Calculated properties

Compound; Symmetry; System; Method; Remark; Result; observed
β-O; R-3m, rhombohedral; at 1.5 GPa; HSE06+D3; doubtful: the pseudopotential, basis or grid may have caused an error; average volume per atom 15.8 Å³/atom; -
Fe3Ge; Pm-3m; -; SCAN+rVV10; -; theoretical band gap Eg 0.00 eV; -
Mn5Ni; Amm2; +3% uniaxial strain along [010], other dimensions held; PBEsol; -; "density of states N(E) averaged over approximately EF ± 0.2 eV 1.335 states/eV per atom; strain energy Es 12.75 meV/atom; uniaxial stress (tension positive) 12.54 GPa"; -
monoclinic TiSn3SSe7; Pm, monoclinic; -2.4% biaxial strain in the (001) plane; rev-vdW-DF2; -; average volume per atom 24.5 Å³/atom; -
monoclinic In5Ga3P4As4; Cm, monoclinic; +0.5% biaxial strain in the (010) plane; r2SCAN; -; average volume per atom 25.0 Å³/atom; -
MgZn4O5; Immm; -; HSE06; -; theoretical band gap Eg 3.08 eV; Mg0.2Zn0.8O (wurtzite, P63mc): band gap 3.58 eV (film, 300 K, UV-Vis transmittance and reflectance)
Cr3Ge5Se2Te6; Cm; -; PBEsol; -; "density of states N(E) averaged over approximately EF ± 0.4 eV 0.333 states/eV per atom; DOS spin polarization near EF 82.04 %; highest spin magnetic moment among all atomic sites 3.620 μB"; -
TaCo4Cu; F-43m; -; LDA; -; "density of states N(E) averaged over approximately EF ± 0.2 eV 1.363 states/eV per atom; DOS spin polarization near EF -52.60 %; highest spin magnetic moment among all atomic sites 0.736 μB"; -
tetragonal Na4SrTe2F2; P4/mmm, tetragonal; -; SevenNet-0+D3(BJ) (machine-learned potential); -; average volume per atom 31.1 Å³/atom; -
hexagonal SrCuGa; P6_3/mmc, hexagonal; -; vdW-DF-C09; without LO-TO splitting; top zone-centre optical mode 188 1/cm; -
AuBiTe; C2/c; +2.4% biaxial strain in the (001) plane, other dimensions held; r2SCAN+D3(BJ)-ATM; -; theoretical band gap Eg 0.19 eV; -
CaSiOSe2; P212121; -; SevenNet-0 (machine-learned potential); without LO-TO splitting; top zone-centre optical mode 866 1/cm; -
Fe6InGe; P4/mmm; +1.5% shear strain between [110] and [001]; PBEsol; -; "density of states N(E) averaged over approximately EF ± 0.2 eV 0.538 states/eV per atom; DOS spin polarization near EF -62.35 %; highest spin magnetic moment among all atomic sites 2.400 μB; strain energy Es 1.061 meV/atom; shearing stress (τ) 1.829 GPa"; -
cubic TaPt; Pm-3m, cubic; -; HSE06; -; average volume per atom 16.7 Å³/atom; -
tetragonal RbKP6; P4/mcc, tetragonal; -; B3LYP; -; theoretical band gap Eg 2.13 eV; -
tetragonal Co4RhAl5; P4/mmm, tetragonal; -; r2SCAN; doubtful; density of states N(E) averaged over approximately EF ± 0.2 eV 0.425 states/eV per atom; -
monoclinic Mg2ZnHgSSe3; Pm, monoclinic; -; PET-OMAD-S+D3(BJ) (machine-learned potential); -; average volume per atom 24.1 Å³/atom; -
tetragonal Al4CN2S; I-42m, tetragonal; -; PBEsol; -; "second-order elastic constant C33 207.3 GPa; second-order elastic constant C44 124.4 GPa; Hill-averaged Poisson ratio 0.256; isotropic aggregate VP 9.575 km/s; aggregate shear-wave velocity VS 5.483 km/s; θD from the mean sound velocity 778.9 K"; -
monoclinic CdSbO2Cl; C2/m, monoclinic; -; SOGGA; -; theoretical minimum direct band gap 1.749 eV; -
IrCo5Ni; Cmmm; -; PBEsol; -; average volume per atom 11.0 Å³/atom; -
triclinic C8H10ClNO; P-1, triclinic; -; rVV10; -; theoretical minimum direct band gap 2.694 eV; -
cubic Al2Si2O7; Fd-3m, cubic; -; PBEsol; -; incompressibility 268 GPa; -
tetragonal Pd5Au; P4/mmm, tetragonal; -; HSE06; -; "density of states N(E) averaged over approximately EF ± 0.2 eV 0.966 states/eV per atom; shear modulus (VRH average) 33.34 GPa; Young's modulus (Voigt–Reuss–Hill average) 93.87 GPa; second-order elastic constant C11 248.0 GPa; second-order elastic constant C12 98.85 GPa; second-order elastic constant C13 162.8 GPa"; -
Ti4CdSiC2; P-6m2; -; HSE06; -; E_f -0.80 eV atom⁻¹; -
Ru6CoAg; Pm-3; -; MACE-MPA-0 (machine-learned potential); without LO-TO splitting; top zone-centre optical mode 280 1/cm; -
trigonal BaSrCo4O8; P-3, trigonal; +3% uniaxial strain along [0001]; r2SCAN; -; magnetic moment per atom 0.00 μB per atom; -
cubic Li6PO5F; F-43m, cubic; -; HSE06; -; "mass density 2.139 g/cm^3; average nearest-neighbour interatomic distance 1.832 angstrom; length of lattice vector a 8.107 angstrom; average nearest-neighbor distance at the 12-coordinate F site 2.869 angstrom"; -
monoclinic In4N3P; Cm, monoclinic; +0.8% biaxial strain in the (001) plane; N12; -; "strain energy Es 1.099 meV/atom; direction-averaged in-plane stress σip (positive for tension) 1.387 GPa"; -
orthorhombic ZnP2; Pna2_1, orthorhombic; at 5 GPa; M05-2X; -; theoretical band gap Eg 4.14 eV; ZnP2 (P41212) at ambient pressure: band gap 2.18 eV (single crystal, 293 K)
tetragonal PbCuSeF; P4/nmm, tetragonal; -; r2SCAN; -; hole effective mass (harmonic mean over directions) 1.027 m0; -
triclinic Au5InS4; P-1, triclinic; -; r2SCAN; doubtful: it includes the strain energy of another functional's geometry; E_f -0.16 eV atom⁻¹; -
orthorhombic TiWNiSi3; Amm2, orthorhombic; -; MACE-MPA-0 (machine-learned potential); "doubtful: it relaxed to a cell whose proportions differ from the given one's by over 8%; without LO-TO splitting"; top zone-centre optical mode 435 1/cm; -